Computed values

[DFT-LDA] rutile tungsten dioxide, +1.5% biaxial strain in the (001) plane: volume per atom = 11.1 Å³/atom [measured: unstrained WO2 (P21/c): volume 11.09 Å³/atom (diffraction)]
[DFT (PBE)] InAl3Sb4 (indium aluminum antimonide) (Pm): ΔH_f = -0.14 eV per atom
[DFT (PBE)] HfSi2N4 (R3m), -3% biaxial strain in the (11-20) plane: conduction-band effective mass = 0.47 m_0
[GLLB-SC] BaCa2S3 (barium calcium sulfide) (P-3m1): conduction-band effective mass = 0.46 m_0
[BLYP] Mo2S3Se, 2D slab, -2.4% biaxial strain in its plane (remark: doubtful): E_vac − E_CBM = 3.94 eV
[MACE-MPA-0+D3(BJ) (machine-learned potential)] Ba2SI2 (Ibam): ΔH_f = -2.09 eV per atom
[DFT-LDA] FeSb (iron monoantimonide) (P63/mmc): magnetization M = 0.51 μ_B/atom
[PET-OMat-S (machine-learned potential)] Pd3Cd3Sb2 (palladium cadmium antimonide) (Pm), +2% biaxial strain in the (010) plane: volume per atom = 20.7 Å³/atom
[DFT (PBEsol)] Ge5SiN8 (R-3m): lowest q = 0 optical phonon frequency ν_opt (minus sign if imaginary) = 149.2 1/cm, mean clamped-ion dielectric constant = 6.552, mean long-wavelength refractive index = 2.560, refractive index difference n_e − n_o = -0.020
[DFT (PBEsol)] HfSiC2 (P3m1): Hill shear modulus = 34.41 GPa, aggregate Young's modulus Y (VRH) = 96.88 GPa, second-order elastic constant C11 = 297.1 GPa, second-order elastic constant C12 = 103.0 GPa, second-order elastic constant C13 = 109.2 GPa
[PBE+U] Eu2CdSi3 (Fddd): computed k-mesh bandgap (can be wider than the actual bandgap, values under 0.1 eV given as 0) = 0.00 eV
[r2SCAN+rVV10] SnTi2SiO8 (Cmm2): hole effective mass m_h* harmonically averaged over directions = 1.708 m_0
[PET-MAD-S 1.6 (machine-learned potential)] monoclinic lithium metatitanate, +2% biaxial strain in the (100) plane: strain energy = 4.208 meV per atom, direction-averaged in-plane stress σ_ip (positive for tension) = 3.647 GPa
[DFT (PBEsol)] CsKBr2 (cesium potassium bromide) (P-3m1), -0.75% biaxial strain in the (0001) plane (remark: without LO-TO splitting): highest phonon wavenumber at q = 0 (without LO–TO splitting) = 126 1/cm
[CHGNet 0.3.0 (machine-learned potential)] TaNb3C4 (P-6m2), +2.4% biaxial strain in the (0001) plane: strain energy = 18.98 meV per atom, direction-averaged in-plane stress σ_ip (positive for tension) = 9.921 GPa
[r2SCAN meta-GGA] Zn2PbGeO6 (R3): computed minimum direct energy gap = 0.708 eV
[PBE0@PBE] matlockite-type SrFCl (P4/nmm): computed energy band gap = 8.14 eV
[DFT (PBE)] Al3InAs4 (aluminum indium arsenide) (P-43m), -1% uniaxial strain along [110]: theoretical density = 4.153 g/cm³, mean nearest-neighbour distance = 2.504 Å, shortest bond length from Al to its first coordination sphere = 2.486 Å, maximum first-shell bond length around aluminum = 2.494 Å, mean transverse strain ε_trans = 0.251 %
[DFT (PBEsol)] intermetallic BaAl2 (Fd-3m), on the lattice of CaAl2: K_0 = 87 GPa
[DFT (PBE)] GeSiO4 (P21212), at 8 GPa: a = 4.198 Å, cell length b = 4.658 Å, lattice parameter c = 5.214 Å, theoretical density = 5.365 g/cm³, mean nearest-neighbour distance = 1.810 Å, shortest bond length from Si to its first coordination sphere = 1.782 Å
[revPBE] Ag2Te (silver telluride) (F-43m), at 0.5 GPa (remark: doubtful: the average over energy may be far from the value at the Fermi level itself, and can even change the other way): DOS within ~0.2 eV of E_F = 0.099 states/eV per atom
[MACE-MPA-0 (machine-learned potential)] Ba2VNbO6 (P4/mmm), +1.5% uniaxial strain along [001]: strain energy = 1.272 meV per atom, stress along the uniaxial loading direction (positive for tension) = 1.957 GPa
[DFT (PBE)] Dy3NiGaS7 (dysprosium nickel gallium sulfide) (P63): a = 9.558 Å, lattice parameter c = 6.173 Å [measured: a = 9.523, c = 6.078 Å (powder XRD)]
[DFT-LDA] MnCl2 (manganese chloride) (P-3m1) (remark: not the ground state): maximum site-projected spin moment = 4.453 μB
[DFT (PBE)] Ga2S3 (gallium(III) sulfide), 2D slab: lowest q = 0 optical phonon frequency ν_opt (minus sign if imaginary) = -179.6 1/cm
[WC] Mg3PH3 (Pm-3m): hole effective mass m_h* harmonically averaged over directions = 0.708 m_0
[MACE-MPA-0 (machine-learned potential)] intermetallic NbWAl (P-6m2): volume per atom = 16.6 Å³/atom
[r2SCAN meta-GGA] Nb3HfO8 (niobium hafnium oxide) (Imm2): computed energy band gap = 0.00 eV
[DFT (PBEsol)] NiAs-type NiTe (P63/mmc), +0.5% biaxial strain in the (0001) plane: lowest q = 0 optical phonon frequency ν_opt (minus sign if imaginary) = 94.26 1/cm
[DFT (PBEsol)] Zr3NbN4 (zirconium niobium nitride) (Pm-3m): theoretical density = 7.652 g/cm³, mean nearest-neighbour distance = 2.255 Å, a = 4.510 Å, average Nb-site bond length (6 nearest neighbors) = 2.255 Å
[DFT (PBE)] GeTiO3 (Amm2) (remark: doubtful): conduction-band effective mass = 1.63 m_0
[DFT-LDA] Ga3O4 (gallium oxide) (Fd-3m), +1.6% uniaxial strain along [001]: DOS within ~0.4 eV of E_F = 0.207 states/eV per atom